Calculated properties

[HSE06] Cs2CuNbS4 (Fddd): computed smallest direct gap = 3.05 eV, computed electronic band gap Eg with SOC included = 2.66 eV
[HSE06] ZrCuSiAs-type LaZnAsO: computed smallest direct gap = 1.31 eV, computed electronic band gap Eg with SOC included = 1.19 eV, computed Eg^dir (with SOC) = 1.19 eV [expt.: band gap 1.5 eV (tetragonal ZrCuSiAs-type, quoted from earlier work), optical gap 1.5 eV (direct allowed; weak absorption tail below 3 eV, assigned with bulk data and calculations, optical absorption)]
[HSE06] BaTe2 (C2/m): computed smallest direct gap = 0.73 eV, computed electronic band gap Eg with SOC included = 0.62 eV, computed Eg^dir (with SOC) = 0.69 eV
[HSE06] RbSnSe2S (P-1): computed smallest direct gap = 2.20 eV, computed electronic band gap Eg with SOC included = 1.77 eV, computed Eg^dir (with SOC) = 2.19 eV
[HSE06] Ba3CoSn2O9 (P-3m1): computed smallest direct gap = 1.62 eV, computed electronic band gap Eg with SOC included = 1.58 eV
[HSE06] NiSiSe3 (C2/m): computed smallest direct gap = 2.43 eV, computed electronic band gap Eg with SOC included = 2.00 eV
[HSE06] Eu(BH4)2 (Pbcn): computed smallest direct gap = 3.72 eV
[HSE06] CsNa2CuS2 (I4/mmm): computed smallest direct gap = 3.83 eV, computed electronic band gap Eg with SOC included = 3.24 eV
[HSE06] P11H3 (Cm): computed smallest direct gap = 2.08 eV, computed electronic band gap Eg with SOC included = 2.08 eV
[r2SCAN] LaIr3Si7 (R-3c): computed smallest direct gap = 0.78 eV, computed electronic band gap Eg with SOC included = 0.28 eV
[HSE06] Cs2GeSe2S (C2/m): computed smallest direct gap = 3.15 eV, computed electronic band gap Eg with SOC included = 3.07 eV
[HSE06] Cs4SrF6 (R-3c): computed smallest direct gap = 7.56 eV, computed electronic band gap Eg with SOC included = 7.55 eV
[HSE06] Rb2CuCoCl6 (C2/m): computed smallest direct gap = 2.38 eV
[HSE06] K2NdYS4 (P2/m) (remark: 4f levels left out): computed smallest direct gap = 3.16 eV
[HSE06] Li3TcH7 (P1): computed smallest direct gap = 2.11 eV
[HSE06] FrCaPS4 (P21/m): computed smallest direct gap = 3.81 eV, computed electronic band gap Eg with SOC included = 3.71 eV, computed Eg^dir (with SOC) = 3.81 eV
[HSE06] C13H12Br2N2Zn (P-1): computed smallest direct gap = 2.55 eV, computed electronic band gap Eg with SOC included = 2.50 eV
[HSE06] GaAl2Te3 (C2/m): computed smallest direct gap = 2.08 eV, computed electronic band gap Eg with SOC included = 1.93 eV, computed Eg^dir (with SOC) = 2.02 eV
[r2SCAN+rVV10] RbTlAgI3 (P21/m): computed smallest direct gap = 2.90 eV, computed electronic band gap Eg with SOC included = 2.61 eV
[HSE06] Rb2ZnU3S8 (R3m): computed smallest direct gap = 2.28 eV
[HSE06] Na6GaP3 (P-1): computed smallest direct gap = 1.81 eV, computed electronic band gap Eg with SOC included = 1.80 eV
[HSE06] CsAcPo2 (R-3m): computed smallest direct gap = 2.58 eV, computed electronic band gap Eg with SOC included = 1.40 eV, computed Eg^dir (with SOC) = 1.75 eV
[HSE06] Pb4Te2SeS (P2/m): computed smallest direct gap = 0.91 eV, computed electronic band gap Eg with SOC included = 0.19 eV, computed Eg^dir (with SOC) = 0.19 eV
[HSE06] PbPtCl6 (R-3m): computed smallest direct gap = 2.70 eV, computed electronic band gap Eg with SOC included = 2.47 eV, computed Eg^dir (with SOC) = 2.66 eV
[r2SCAN] BaWN3 (C2): computed smallest direct gap = 1.60 eV, computed electronic band gap Eg with SOC included = 1.09 eV
[HSE06] SrSbO2Te (Cmcm): computed smallest direct gap = 0.55 eV
[HSE06] Ag(NH3)Br (P21/m): computed smallest direct gap = 3.78 eV, computed electronic band gap Eg with SOC included = 3.56 eV
[r2SCAN] BiTi2TaO8 (C2/m): computed smallest direct gap = 2.67 eV, computed electronic band gap Eg with SOC included = 2.45 eV
[r2SCAN] Ac2CuUS6 (C2/m): computed smallest direct gap = 0.99 eV, computed electronic band gap Eg with SOC included = 0.85 eV
[r2SCAN+rVV10] Cu2MoSe4 (I-42m): computed smallest direct gap = 1.25 eV
[r2SCAN+rVV10] Zn2(TeO3)Br2 (Pccn): computed smallest direct gap = 3.78 eV, computed electronic band gap Eg with SOC included = 3.66 eV
[HSE06] Na3Tl3NiBr8 (R-3m): computed smallest direct gap = 3.02 eV, computed electronic band gap Eg with SOC included = 2.83 eV